First-principles data

crystal; symmetry; case; method; remark; result; experiment
CsCl-type RuSi(110) slab with one B-for-Ru substitution 2.2 Å below its Ru/Si-terminated surface; -; boron relaxes away from the ideal site; RPBE on rescaled rev-vdW-DF2 geometries; the same calculation in rev-vdW-DF2 missed its lab check on pure metals; "ΔE for host + BH3(g) → host with B in place of one Ru + 3/2 H2(g) + Ru(s) 1.94 eV; segregation energy ΔE_seg referenced to a like site 4.2 Å beneath the surface (negative values favour this site) -0.97 eV"; -
AgLuSi; No. 189; -; DFT (r2SCAN); -; "a-axis lattice constant 6.907 Å; length of lattice vector c 4.108 Å"; a = 6.923, c = 4.11 Å
splitting of surface-bound Ta(NH2)Cl3 into surface-bound TaCl3 and NH2 on the nitrogen-terminated (10-11) face of the epsilon phase of TaN; -; -; optB88-vdW//rev-vdW-DF2; this method puts whole depositions too far uphill; reaction energy with each species adsorbed separately -0.49 eV; -
pseudomorphic iridium on tantalum (110); -; -; r2SCAN+rVV10; this method missed its lab check on wetting; "formation energy per atom of monolayer 1 relative to the unstrained bulk metal (negative = wetting) -0.55 eV; energy per atom to add ML 2, referenced to strain-free bulk metal 0.84 eV; energy per atom to add ML 3, referenced to strain-free bulk metal 0.39 eV; energy per unit area to cover the bare substrate with one monolayer taken from the bulk metal -1.15 J m-2; energy released per atom on forming the first monolayer from free gas-phase atoms (positive if exothermic) 8.13 eV; burial energy per atom of the first monolayer, below the substrate's top layer 0.02 eV"; -
amorphous In-Ga oxide (In:Ga = 3:1); -; In atom (bonded to 5 O at 2.07 to 2.29 Å), defect-free, quenched sample 4; HSE06 on r2SCAN geometries; "such values missed their lab check, which had only other elements; a learned potential made the glass"; quadrupole coupling constant C_Q of ¹¹⁵In 144 MHz; -
amorphous In-Zn oxide (In:Zn = 1:3); -; mean spectrum of 8 random O atoms, defect-free, quenched sample 3, 1 eV broadening, energy scale calibrated to ZnO's measured peak; LAK with a full core hole on r2SCAN geometries; "not checked against measurements; a learned potential made the glass"; O K-edge peak absorption cross section (single peak) 0.91 Mb; -
supported Cu_5 cluster on bare WC(0001), W-terminated; -; unreacted with the surface; r2SCAN+rVV10; this method missed its lab check; energy of the heaped or upright form less the flat-lying form 1.01 eV; -
clean TiN(100) surface; -; "reaction Mo(MeCp)(CO)2(NO) → Mo(MeCp)(CO)2(NO)* (between the inhibitors; Mo(MeCp)(CO)2(NO) = dicarbonyl(methylcyclopentadienyl)(nitrosyl)molybdenum) at a full inhibitor layer of bis(dimethylamino)dimethylsilane (bound by SiMe2(NMe2)2 → SiC4H12N* + C2H6N*; 1.1 per nm²), 1.78 nm² surface unit cell, gas-phase pressure of 10 Pa"; transition-state theory on r2SCAN+rVV10; "not checked against measurements; from a constrained structure, not a true saddle; its electronic state is in doubt; the top may be a constrained point on the way into the layer; with estimated vibrations"; "lg(A/s⁻¹) for the forward reaction of the adsorbed reactant, T = 250 °C 13.5; lg(k/s⁻¹) for the reaction starting from the adsorbed state, 250 °C 3.1"; -
reaction Ni(Me-amd)2(g) + 2 SiH3N(CH3)2(g) → NiSi2(s) + 2 CH3NC(CH3)NCH2(g) + 2 CH3NCH2(g) + 5 H2(g); -; Me-amd: N,N'-dimethylacetamidinate; RPBE//rev-vdW-DF2; this method missed its lab check, putting depositions too far uphill; "ΔE_rxn (electronic) 2.90 eV; Gibbs free energy change at 200 °C for gaseous reactants and products each at 1 bar -1.56 eV; Gibbs free energy change at 300 °C for gaseous reactants and products each at 1 bar -2.32 eV; Gibbs free energy change at 400 °C for gaseous reactants and products each at 1 bar -3.09 eV"; -
short-circuited thin-film capacitor of (001)-oriented P4mm KNbO3 contacted by the SrO planes of two SrNbO3(001) electrodes; -; abrupt interfaces, cubic-phase perovskite SrNbO3 strained to match a single-domain, NbO2-terminated film of 17 cation planes; TASK on r2SCAN+rVV10 geometries; "the same calculation in HSE06 missed its lab check; sensitive to the k-mesh; carriers spilled into the film in r2SCAN+rVV10, so barriers and fields reflect a pinned band edge, not the interface; rough, as the potential in the film isn't linear"; "Φ_n (P pointing away from the interface) -0.46 eV; E_C − E_F at the interface that the polarisation points towards -0.35 eV; φ_Bp at the interface where P points from the electrode into the film 2.88 eV; Φ_p (P pointing toward the interface) 2.77 eV"; -
SiH3* adlayer on Si-terminated ZrSi2(021) (cell axes c < a < b); -; lateral cell area: 0.92 nm²; optB88-vdW//rev-vdW-DF2; not checked against measurements; "average formation energy per adsorbate with respect to SiH4 and H2 gases, 1.1 adsorbates/nm² -1.09 eV; average formation energy per adsorbate with respect to SiH4 and H2 gases, 2.2 adsorbates/nm² -1.03 eV; average formation energy per adsorbate with respect to SiH4 and H2 gases, 3.3 adsorbates/nm² -0.86 eV; average formation energy per adsorbate with respect to SiH4 and H2 gases, 4.4 adsorbates/nm² -0.79 eV; average formation energy per adsorbate with respect to SiH4 and H2 gases, 5.5 adsorbates/nm² -0.73 eV; average formation energy per adsorbate with respect to SiH4 and H2 gases, 6.6 adsorbates/nm² -0.65 eV"; -
ZnO:Al (P6₃mc) with [Al] = 5.9×10²⁰ cm⁻³ (1.39% of Zn sites); -; without spin-orbit coupling, periodic arrangement of neutral dopant atoms, undoped bulk r2SCAN cell dimensions; TASK on r2SCAN geometries; the same calculation in HSE06 missed its lab check; "height of the Fermi level above the valence band top 2.837 eV; doping-induced increase in optical bandgap 0.863 eV; conduction-electron optical mass m_opt 0.399 mₑ; Drude plasma frequency 1.43 eV"; -
amorphous-phase Ga2O3; -; O atom (bonded to 3 Ga at 1.85 to 1.96 Å) (the lower in coupling of 2 such), defect-free, melt-quenched sample 2; LAK on r2SCAN geometries; "such values missed their lab check; a learned potential made the glass; the sign means little, as η is near 1"; oxygen-17 quadrupolar coupling C_Q 3.16 MHz; -
reactant complex of the gas-phase oxidative addition Ir(MeCp) + H2O → IrH(MeCp)(OH); -; triplet state; PW6B95-D3(BJ)//ωB97X-D3(BJ); "not checked against measurements; strong spin-orbit coupling is left out"; enthalpy relative to the separated reactants at 298 K -83.2 kJ/mol; -
clean RuAl(110) surface; -; "surface Al atom (bonded to 6 Ru and 2 Al, and to F of the adsorbate; 0.1 Å above the adsorbate-free surface's top heavy atom; one of 2 alike) beside reacted XeF2 (split into Xe (on Ru), F (on Al) and F (on Al and Ru)), surface coverage 1.00 nm⁻²"; RPBE ΔSCF on r2SCAN+rVV10 geometries; "its lab check passed, but had no case like this; its calibration, in a metal, may not carry over; other products may be lower"; binding energy of the Al 2p3/2 photoemission line (zero at the Fermi level, calibrated using one measured line) 72.34 eV; -
amorphous In-Ga-Zn-O (In:Ga:Zn = 1:2:1); -; "O atom (bonded to 1 Ga and 2 Zn; 3.26 Å from the defect) at an O vacancy holding one H (charge -1; as H on metal; the missing O was bonded to 1 Ga and 3 Zn; nearest metals Zn at 1.7 Å, Zn at 1.8 Å, Zn at 2.3 Å, Ga at 2.8 Å and In at 3.5 Å)"; DFT (r2SCAN); "such values missed their lab check; a learned potential made the glass; metals trap two of the electrons, and in HSE06 such forms are almost never as stable as charge +1"; "oxygen-17 quadrupolar coupling C_Q 3.81 MHz; η (EFG) 0.48"; -
antiparallel-stacked PtS2 bilayer in the AbC AcB configuration; -; stacking written from the bottom layer up, anion sites capitalized, field-effect doping with two symmetric gates, 300 K electronic temperature, no relaxation upon doping, top vacuum referenced to bottom vacuum, both extrapolated to the midpoint between the two surface atomic planes; DFT (LDA); the same calculation in r2SCAN+rVV10 missed its lab check; electrostatic potential step at n_e = 3×10¹³ cm⁻² 111.0 mV; -
SiBCN (amorphous, 8 at% H, model formula Si28B24N54C8H10); -; one N2 molecule; r2SCAN on r2SCAN+rVV10 geometries; "not checked against measurements; the glass is a bond-switching model; for the intact gas, which may also react with the glass; in some cells what the saddle joins is unconfirmed, or the top is approximate, as no saddle converged, or counted from a lower form of the glass"; median permeation barrier over 5 cells (highest point on the lowest-barrier path through the glass, relative to the free gas) 1.57 eV; -
alpha-Al2O3; R-3c; interstitial H, charge 0, spin 1/2, about S6 symmetry; DD-PBE0 on HSE06 geometries; this charge is never the stable one; "total net spin on aluminum atoms 0.01 electrons; total net spin on hydrogen atoms 0.67 electrons; total net spin on oxygen atoms 0.32 electrons"; -
vacancy left by removing one Si atom from the Ca/Si-terminated (001) surface of CrB-type CaSi; -; ideal truncation of the bulk crystal; RPBE + transition-state theory with r2SCAN vibrations; "the same calculation in r2SCAN missed its lab check on pure metals' adatoms; may not be converged with the cell's size; this ideal face wouldn't be stable in equilibrium"; decimal logarithm of the defect diffusivity in cm²/s for surface migration across [100] at 300 °C -14.3; -
gas-phase reaction CH3NC(CH3)NCH2 → CH3NCCH2 + CH2NH; -; -; r2SCAN+rVV10//PBE0-D3(BJ); not checked against measurements; reaction enthalpy at 298 K 130.4 kJ/mol; -
Σ3 [1-10] (110)/(114) asymmetrical tilt grain boundary in diamond-structure germanium; -; -; DFT (r2SCAN); "not checked against measurements; may depend on the cell's size"; separation energy 1.92 J m-2; -
H3O⁺-mediated Ge–O bond hydrolysis in GeH2(SiH3)–OH (SiGe cluster model) in aqueous solution; -; 3 extra explicit H2O, [etchant] = 1 M, associative pathway; PBE0-D3(BJ)/SMD//B3LYP-D4; "this method missed its lab check; no saddle was found, so a constrained structure stands in for it"; G_rel(TS2) at 25 °C (Ge–O bond rupture, isolated reactants = 0) 30.6 kJ/mol; -
monoclinic ZrO2; P21/c; interstitial F next to interstitial H, charge -1, spin 1/2, about C1 symmetry, nucleus: F with 3 Zr at 2.11 to 2.48 Å and 2 O at 2.26 to 2.27 Å, part of the defect, 3.43 Å from the atom with the most spin; hybrid DFT (HSE06); "this charge is never the stable one; in a test radical the isotropic part was over 25% off the all-electron value"; "principal value of A(¹⁹F) with the smallest magnitude 2.09 MHz; ¹⁹F hyperfine A-tensor eigenvalue with the second-largest absolute value 2.12 MHz; ¹⁹F principal hyperfine coupling constant (largest in magnitude) 11.2 MHz; core contribution to the ¹⁹F Fermi-contact hyperfine coupling -1.12 MHz"; -